According to hybrid DFT (HSE06), rhombohedral KNbO3 [R3m] has an average volume per atom of 12.9 Å³/atom. In experiments on KNbO3 (P4mm), the volume is 12.98 Å³/atom (diffraction). According to DFT (r2SCAN), the (001) surface of InAl8 [I4/mmm] (4.0 Å film) (remark: doubtful) has an average DOS within approximately ±0.2 eV of the Fermi level of 0.466 states/eV per atom. According to mBEEF, neutral H_i in Sr3AlO [Pm-3m, No. 221] (supercell size: 40 atoms, reference: pure elements) (remark: doubtful: it includes the strain energy of another functional's geometry) has a defect formation energy of -0.69 eV. According to r²SCAN+SOC, the Nb3WMo2(001) surface [Imma, No. 74] (film thickness 20.3 Å) (remark: doubtful: it includes the strain energy of another functional's geometry) has a surface energy γ of 2.84 J/m². According to hybrid DFT (HSE06), a (001)-oriented slab of TiPdP (~11 Å thick, indexed on the ordered crystal's axes, outermost Ti replaced by V) has an average DOS within approximately ±0.2 eV of the Fermi level of 0.187 states/eV per atom, a spin polarization ratio near the Fermi energy of 66.92 % and a maximum atom-resolved spin moment of 2.287 Bohr magnetons. According to DFT (r2SCAN), Bi_Cr in C15 NbCr2 [Fd-3m, No. 227] (1 of 16 replaced) has a substitutional energy of 1.45 eV. At the hybrid DFT (HSE06) level, Ti_Mo in Chevrel-phase Mo3Se4 (1 of 12 replaced) shows a calculated width of the largest electronic gap close to EF of 0.307 eV and a calculated E_gap (HOMO-LUMO) of 0.307 eV. In experiments on undoped Mo3Se4 (Chevrel phase, R-3), the band gap is 0 eV (a metal, no gap). According to DFT (r2SCAN), Y2SeSTe [Imm2] has a θD^el of 246.7 K.